compound; space group; case; experimental value; functional; remark; result
FePTe; P2₁/c, #14; (001) surface, film 8.2 angstroms in thickness; -; r2SCAN; -; electron work function 4.73 eV
HfZrS2Se2; P2/m; P substituting for Se (next to 3 Zr), 1 in 8; -; HSE06+D3(BJ); -; "computed widest gap in the density of states around E_F 0.862 eV; computed gap between the highest occupied and lowest unoccupied levels 0.000 eV"
Ti₄As₃; I4̄3d, #220; neutral Ti interstitial (Tiᵢ), 28-atom supercell; -; HSE06; -; DOS near E_F (about ±0.4 eV) 0.484 states/eV per atom
bismuth disulfide; C2/m, #12; -; band gap 1.1 eV (monoclinic high-pressure phase, powder, UV-Vis-NIR spectroscopy); HSE06+D3(BJ); -; "computed widest gap in the density of states around E_F 1.710 eV; computed gap between the highest occupied and lowest unoccupied levels 1.710 eV"
CdZn₅S₄Te₂; P3m1, #156; neutral Te on the Zn site (Te_Zn) (site 4 of 5), supercell size: 36 atoms, reference: pure elements; -; HSE06; doubtful: it includes the strain energy of another functional's geometry; ΔE_f 3.39 eV
Ca2PdAl3; P63/mmc; (10-10) surface, 9.7 Å film; -; PET-OMAD-S (machine-learned potential); -; surface energy σ 0.86 J m⁻²
sulfur trioxide; P2₁/c, #14; Br substitutional on O (Br_O) (site 1 of 3), 1 out of 24; -; rVV10; -; "computed widest gap in the density of states around E_F 2.263 eV; computed gap between the highest occupied and lowest unoccupied levels 0.409 eV"
RhPt₄Pd₇; P3̄m1, #164; -; -; PET-OMat-S (machine-learned potential); -; bulk modulus 197 GPa